{"compound": "orthorhombic Sn2PtBa", "space_group": "Cmcm, no. 63", "method": "DFT-r2SCAN", "G-modulus [GPa]": 21.5, "Young's modulus [GPa]": 57.4, "Poisson's ratio σ": 0.34, "mass per unit volume [g/cm^3]": 8.58, "bulk modulus B [GPa]": 55.8, "universal anisotropy index (5G_V/GR + KV/KR − 6)": 1.8}
{"compound": "orthorhombic AuY2Si", "space_group": "Amm2, no. 38", "method": "DFT-r2SCAN", "G-modulus [GPa]": 50.5, "Young's modulus [GPa]": 127, "Poisson's ratio σ": 0.26, "mass per unit volume [g/cm^3]": 7.15, "bulk modulus B [GPa]": 89.0, "universal anisotropy index (5G_V/GR + KV/KR − 6)": 0.35}
{"compound": "monoclinic BiAsTe3", "space_group": "P21/m, no. 11", "method": "r2SCAN+rVV10", "G-modulus [GPa]": 14.1, "Young's modulus [GPa]": 36.6, "Poisson's ratio σ": 0.29, "mass per unit volume [g/cm^3]": 6.74, "bulk modulus B [GPa]": 28.9, "universal anisotropy index (5G_V/GR + KV/KR − 6)": 0.79}
{"compound": "tetragonal IrCoYB2", "space_group": "I-4m2, no. 119", "method": "DFT-r2SCAN", "G-modulus [GPa]": 107, "Young's modulus [GPa]": 256, "Poisson's ratio σ": 0.20, "mass per unit volume [g/cm^3]": 9.26, "bulk modulus B [GPa]": 135, "universal anisotropy index (5G_V/GR + KV/KR − 6)": 0.53}
{"compound": "rhombohedral elemental silver", "space_group": "R-3m, no. 166", "method": "DFT-r2SCAN", "G-modulus [GPa]": 29.8, "Young's modulus [GPa]": 81.6, "Poisson's ratio σ": 0.37, "mass per unit volume [g/cm^3]": 10.4, "bulk modulus B [GPa]": 104, "universal anisotropy index (5G_V/GR + KV/KR − 6)": 0.37, "observed": "Ag (Fm-3m): shear modulus 30.3 GPa (293 K, isotropic aggregate), Poisson's ratio 0.366 (300 K), density 10.5 g/cm³ (bulk); Ag (fcc, Fm-3m): Young's modulus 76 GPa (293 K), bulk modulus 100.7 GPa"}
{"compound": "trigonal ScY2As3", "space_group": "P-3m1, no. 164", "method": "DFT-r2SCAN", "G-modulus [GPa]": 57.7, "Young's modulus [GPa]": 141, "Poisson's ratio σ": 0.22, "mass per unit volume [g/cm^3]": 5.32, "bulk modulus B [GPa]": 84.3, "universal anisotropy index (5G_V/GR + KV/KR − 6)": 0.38}
{"compound": "monoclinic Mg7Ba3Ge4", "space_group": "C2/m, no. 12", "method": "DFT-r2SCAN", "G-modulus [GPa]": 28.1, "Young's modulus [GPa]": 68.1, "Poisson's ratio σ": 0.21, "mass per unit volume [g/cm^3]": 3.96, "bulk modulus B [GPa]": 38.2, "universal anisotropy index (5G_V/GR + KV/KR − 6)": 0.97}
{"compound": "CaY4S7", "space_group": "Cm", "method": "DFT-r2SCAN", "G-modulus [GPa]": 35.6, "Young's modulus [GPa]": 92.0, "Poisson's ratio σ": 0.29, "mass per unit volume [g/cm^3]": 3.70, "bulk modulus B [GPa]": 73.1, "universal anisotropy index (5G_V/GR + KV/KR − 6)": 0.68}
{"compound": "tetragonal Zn2ZrHf3", "space_group": "P4/mmm, no. 123", "method": "DFT-r2SCAN", "G-modulus [GPa]": 52.9, "Young's modulus [GPa]": 137, "Poisson's ratio σ": 0.30, "mass per unit volume [g/cm^3]": 10.7, "bulk modulus B [GPa]": 114, "universal anisotropy index (5G_V/GR + KV/KR − 6)": 2.1}
{"compound": "rhombohedral Al3MnHf2", "space_group": "R-3m, no. 166", "method": "DFT-r2SCAN", "G-modulus [GPa]": 98.9, "Young's modulus [GPa]": 233, "Poisson's ratio σ": 0.18, "mass per unit volume [g/cm^3]": 8.06, "bulk modulus B [GPa]": 121, "universal anisotropy index (5G_V/GR + KV/KR − 6)": 0.00}
{"compound": "tetragonal Ga2CuNiCa", "space_group": "I-4m2, no. 119", "method": "DFT-r2SCAN", "G-modulus [GPa]": 20.6, "Young's modulus [GPa]": 56.9, "Poisson's ratio σ": 0.38, "mass per unit volume [g/cm^3]": 5.84, "bulk modulus B [GPa]": 80.3, "universal anisotropy index (5G_V/GR + KV/KR − 6)": 1.4}
{"compound": "orthorhombic Rh3La4Ge", "space_group": "Pmm2, no. 25", "method": "DFT-r2SCAN", "G-modulus [GPa]": 14.1, "Young's modulus [GPa]": 39.7, "Poisson's ratio σ": 0.41, "mass per unit volume [g/cm^3]": 7.93, "bulk modulus B [GPa]": 73.4, "universal anisotropy index (5G_V/GR + KV/KR − 6)": 3.8}
{"compound": "tetragonal AlZn6Ag", "space_group": "P4/mmm, no. 123", "method": "DFT-r2SCAN", "G-modulus [GPa]": 27.7, "Young's modulus [GPa]": 75.4, "Poisson's ratio σ": 0.36, "mass per unit volume [g/cm^3]": 7.38, "bulk modulus B [GPa]": 91.9, "universal anisotropy index (5G_V/GR + KV/KR − 6)": 0.46}
{"compound": "monoclinic Ti6CN5", "space_group": "C2/m, no. 12", "method": "DFT-r2SCAN", "G-modulus [GPa]": 205, "Young's modulus [GPa]": 496, "Poisson's ratio σ": 0.21, "mass per unit volume [g/cm^3]": 5.33, "bulk modulus B [GPa]": 288, "universal anisotropy index (5G_V/GR + KV/KR − 6)": 0.03}
{"compound": "tetragonal Zn7CuSr2", "space_group": "P-4m2, no. 115", "method": "DFT-r2SCAN", "G-modulus [GPa]": 18.7, "Young's modulus [GPa]": 50.5, "Poisson's ratio σ": 0.35, "mass per unit volume [g/cm^3]": 5.86, "bulk modulus B [GPa]": 57.4, "universal anisotropy index (5G_V/GR + KV/KR − 6)": 1.0}
{"compound": "cubic GaCuMgSc", "space_group": "F-43m, no. 216", "method": "DFT-r2SCAN", "G-modulus [GPa]": 46.5, "Young's modulus [GPa]": 117, "Poisson's ratio σ": 0.26, "mass per unit volume [g/cm^3]": 4.97, "bulk modulus B [GPa]": 82.0, "universal anisotropy index (5G_V/GR + KV/KR − 6)": 1.5}
{"compound": "triclinic Mo6Mg4Ag3O24", "space_group": "P-1, no. 2", "method": "DFT-r2SCAN", "G-modulus [GPa]": 26.0, "Young's modulus [GPa]": 68.8, "Poisson's ratio σ": 0.32, "mass per unit volume [g/cm^3]": 4.29, "bulk modulus B [GPa]": 62.6, "universal anisotropy index (5G_V/GR + KV/KR − 6)": 0.66}
{"compound": "rhombohedral Al8Sc3Y", "space_group": "R3m, no. 160", "method": "DFT-r2SCAN", "G-modulus [GPa]": 75.0, "Young's modulus [GPa]": 177, "Poisson's ratio σ": 0.18, "mass per unit volume [g/cm^3]": 3.28, "bulk modulus B [GPa]": 92.1, "universal anisotropy index (5G_V/GR + KV/KR − 6)": 0.03}
{"compound": "tetragonal Zn3Co4Ti", "space_group": "I4/mmm, no. 139", "method": "DFT-r2SCAN", "G-modulus [GPa]": 83.5, "Young's modulus [GPa]": 209, "Poisson's ratio σ": 0.25, "mass per unit volume [g/cm^3]": 8.23, "bulk modulus B [GPa]": 140, "universal anisotropy index (5G_V/GR + KV/KR − 6)": 1.1}
{"compound": "orthorhombic Zn4HfSc", "space_group": "Pmmm, no. 47", "method": "DFT-r2SCAN", "G-modulus [GPa]": 69.0, "Young's modulus [GPa]": 169, "Poisson's ratio σ": 0.23, "mass per unit volume [g/cm^3]": 8.02, "bulk modulus B [GPa]": 103, "universal anisotropy index (5G_V/GR + KV/KR − 6)": 0.22}
{"compound": "MgAg6Zn", "space_group": "P-6m2", "method": "DFT-r2SCAN", "G-modulus [GPa]": 27.5, "Young's modulus [GPa]": 75.3, "Poisson's ratio σ": 0.37, "mass per unit volume [g/cm^3]": 9.03, "bulk modulus B [GPa]": 95.6, "universal anisotropy index (5G_V/GR + KV/KR − 6)": 0.65}
{"compound": "tetragonal Zn6CuMn", "space_group": "P4/mmm, no. 123", "method": "DFT-r2SCAN", "G-modulus [GPa]": 39.0, "Young's modulus [GPa]": 104, "Poisson's ratio σ": 0.34, "mass per unit volume [g/cm^3]": 7.85, "bulk modulus B [GPa]": 106, "universal anisotropy index (5G_V/GR + KV/KR − 6)": 3.6}
{"compound": "orthorhombic niobium monoarsenide", "space_group": "Cmcm, no. 63", "method": "DFT-r2SCAN", "G-modulus [GPa]": 97.2, "Young's modulus [GPa]": 244, "Poisson's ratio σ": 0.26, "mass per unit volume [g/cm^3]": 8.10, "bulk modulus B [GPa]": 167, "universal anisotropy index (5G_V/GR + KV/KR − 6)": 0.23, "observed": "NbAs (tetragonal, I41md): density 7.93 g/cm³, bulk modulus 180 GPa (high-pressure XRD)"}
{"compound": "tetragonal Zn2RuY3", "space_group": "P4/mmm, no. 123", "method": "DFT-r2SCAN", "G-modulus [GPa]": 38.7, "Young's modulus [GPa]": 99.6, "Poisson's ratio σ": 0.29, "mass per unit volume [g/cm^3]": 6.38, "bulk modulus B [GPa]": 76.9, "universal anisotropy index (5G_V/GR + KV/KR − 6)": 0.14}